Computed values

## Bi3AlO6 [Cmc21], (010) surface
r²SCAN+rVV10 results
remark: the crystal distorts in a learned potential
ionization potential (semilocal DFT): 6.28 eV
semilocal electron affinity χ = E_vac − EC: 3.40 eV

## Co4GaGe3 [R3, #146]
PBEsol results
remark: 45% if the elements aren't told apart
Wulff area fraction of the main facet family: 24 %

## Sc2Ti2O7 [C2/m]
r²SCAN+rVV10 results
energy separation to the next conduction band at the CBM: 0.32 eV
minimum splitting between the top two valence bands near the VBM: 0.18 eV
hole effective mass in the lightest direction: 0.86 m_0
highest hole effective mass in any crystal direction: 4.47 m_0
magnitude of the exchange splitting of the valence band edge: 0.00 eV
VB1–VB2 splitting at the VBM: 0.39 eV

## Zr3CTe [Cmcm, #63]
r²SCAN+rVV10 results
theoretical band gap Eg: 0.00 eV

## CaLa2Bi2 [P4/mbm]
r2SCAN results
magnetic moment: 0.00 μ_B/atom

## ThCu4Al8 [I4/mmm, #139], (211)-oriented surface
r2SCAN results
γ_surf: 1.29 J m-2

## CaAg5In [I-4m2, #119]
r2SCAN results
theoretical band gap Eg: 0.00 eV

## CrTeSe4 [P2/m, #10]
vdW-DF-cx results
volume: 22.8 Å³ per atom

## PbZrO3 [Pbam, #55]
a fit to the RPA's screening (on r²SCAN's bands) results
inverse screening length μ: 1.34 Å⁻¹

## Ag2Zn2Al [C2/c]
r2SCAN results
bulk modulus: 104 GPa

## AgInSeS [I212121], neutral In vacancy, In-rich
r²SCAN+rVV10 results
E_form: 3.99 eV

## Ta5As4 [I4/m, #87]
r²SCAN+rVV10 results
volume: 18.3 Å³ per atom
expt.: volume 18.29 Å³/atom (diffraction)

## Cu2Zn [P-3m1]
r²SCAN+D4 results
bulk modulus: 147 GPa

## BaLaGa3O7 [Cmm2]
HSE06 results
theoretical smallest valence-to-conduction band separation at the same k-point: 5.13 eV
theoretical fundamental gap including spin–orbit effects: 5.11 eV
crystal density: 5.48 g/cm³
energy relative to competing phases: -16 meV atom⁻¹

## Na2Pb3S4 [C2/m, #12], (31-2)-oriented surface
HSE06, as a correction to r²SCAN+rVV10 results
IP (HSE06, most stable facet): 4.83 eV
electron affinity χ calculated with HSE06: 2.77 eV

## Ti2AsTe2 [R-3m, #166], (0001)-oriented surface
r²SCAN+rVV10 results
vacuum work function: 5.03 eV

## NiNb4S8 [P63/mmc]
r2SCAN results
crystal density: 4.91 g/cm³
energy relative to competing phases: -8 meV atom⁻¹
atomization energy per atom: 5.36 eV per atom
DOS at the Fermi level: 0.31 per eV per atom

## V2Rh5Si [Pbam, #55]
r²SCAN, from the Fermi surface results
average Drude plasma frequency: 1.78 eV

## Dy2Rh6B [Fm-3m]
r2SCAN results
bulk modulus: 193 GPa

## TlZnAsO4 [P2_1, #4]
r²SCAN+rVV10 results
volume: 15.7 Å³ per atom

## PdGeS3 [C2/m]
DD-r²SCANH with spin-orbit coupling results
smallest vertical gap relative to the band gap Eg, both from DD-r2SCANH: 0.33 eV

## Ti5Sn3 [P63/mcm]
r2SCAN results
volume: 19.0 Å³ per atom
expt.: volume 19.13 Å³/atom (diffraction)

## LaCuO3 [R-3c, #167]
HSEsol results
theoretical band gap Eg: 1.74 eV

## SmCoGe2 [Cmcm, #63], (131)-oriented surface
RPBE results
ΔE_N (RPBE): -0.02 eV